Simulation summary

r2SCAN+rVV10 gives SmPdHg (P-62m) a mean atomic volume of 21.7 Å³/atom. As measured, it has a volume of 21.73 Å³/atom (diffraction).
r2SCAN+rVV10 gives the (01-12) surface plane of NiVTe2 (P-3m1) a surface energy of 0.69 J/m².
PBEsol gives the (10-14) surface of HfZrN2 (R-3m) a surface energy of 1.66 J/m².
r²SCAN predicts that Na4CdO3 (Cc) has a ρ_calc of 3.31 g/cc, a formation energy ΔE_cp relative to the most competing phases of 32 meV atom⁻¹ and an E_coh of 3.07 eV/atom.
r²SCAN predicts that Ag3Cd2 (C2/m) (spin-orbit: if heavy) has an electrical resistivity due to phonon scattering at room temperature in the direction of highest conductivity (r²SCAN plus any spin-orbit coupling correction) of 3.55 μΩ·cm, a resistivity anisotropy ρ_max/ρ_min (r2SCAN, with any spin-orbit correction) of 1.17, a ρ_ph(77 K) from Ziman's formula (r2SCAN, with any SOC correction) of 0.82 μΩ·cm, a relative increase in electron-phonon resistivity with temperature at room temperature in r²SCAN (spin-orbit correction included, if any) of 0.342 % per K, an electron transport relaxation time τ_tr at room temperature (Drude model, r2SCAN, incl. any SOC correction) of 15.9 fs and a plasma energy ħω_p calculated with r2SCAN, including any SOC shift of 8.99 eV.
PBEsol predicts that Al5Se8 (F-43m) has a mean atomic volume of 21.4 Å³/atom.
r²SCAN gives SrCuGe (P-6m2) a magnetic moment per atom of 0.00 μB per atom.
Boltzmann equation in r2SCAN+rVV10 predicts that LaRhTeO6 (P312) (temperature: 300) has a direction-averaged lattice thermal conductivity κ_L at room temperature from dispersion-corrected r2SCAN of 8.5 W/m·K, a lattice thermal conductivity along the least conductive direction at room temperature (BTE, r2SCAN) of 7.01 W/m·K, a κ_ph anisotropy ratio (max/min, 300 K, r2SCAN-BTE) of 1.32, an average relative linewidth ⟨Γ/ω⟩ at room temperature from the r2SCAN phonon Boltzmann equation of 0.90 % and a ratio of coherence conductivity κ_c to total lattice thermal conductivity κ_L at room temperature (BTE with the r2SCAN functional) of 2.00 %.